Compound & Space group & Theory & Volume [A^3/atom] & lab value \\
\hline
Ba2Ag3In & Cm, No. 8 & PBEsol & 27.6 & - \\
AgCuInGaTe4 & I-4, No. 82 & r2SCAN+rVV10 & 30.0 & - \\
PrAsO3 & P21/c, No. 14 & r2SCAN+rVV10 & 14.5 & - \\
Pr2Ni3Ga & R-3m, No. 166 & r²SCAN & 17.3 & - \\
Ba2Au7Ga12 & P-3 & r²SCAN & 20.1 & - \\
AuScS2 & R-3m, No. 166 & r2SCAN+rVV10 & 22.4 & - \\
SrZrGe2O7 & C2, No. 5 & HSE06 & 13.9 & - \\
ZrGe2 & Fddd, No. 70 & r²SCAN & 18.1 & ZrGe2 (Cmcm): volume 17.78 Å³/atom (diffraction) \\
Ni16Sn15GeO48 & R3, No. 146 & r2SCAN+U & 11.1 & - \\
Cu2SnSe2S & Cc, No. 9 & r²SCAN & 22.1 & - \\
Fe5B3 & I4/mcm, No. 140 & r²SCAN & 9.0 & - \\
LaFe10Ga3C & Fmm2, No. 42 & r²SCAN & 13.8 & - \\